r²SCAN gives V2CSb in P6_3/mmc an interband ε2 (0.5 eV) of 88, an interband ε2 (0.75 eV) of 54, an interband ε2 (1 eV) of 50, an interband ε2 (1.25 eV) of 42, an interband ε2 (1.5 eV) of 32 and an interband ε2 (2 eV) of 18. r²SCAN gives PtPb4 in P4/nbm a calculated band gap with spin-orbit coupling of 0.00 eV. Experiment gives it a band gap of 0 eV (a metal, no gap). r²SCAN predicts that Y3Fe2Ni7 in R-3m has a net moment of 0.0 μB/atom. r²SCAN gives RhPdAgSn in F-43m an interband ε2 (0.5 eV) of 41, an interband ε2 (0.75 eV) of 18, an interband ε2 (1 eV) of 13, an interband ε2 (1.25 eV) of 13, an interband ε2 (1.5 eV) of 13 and an interband ε2 (2 eV) of 13.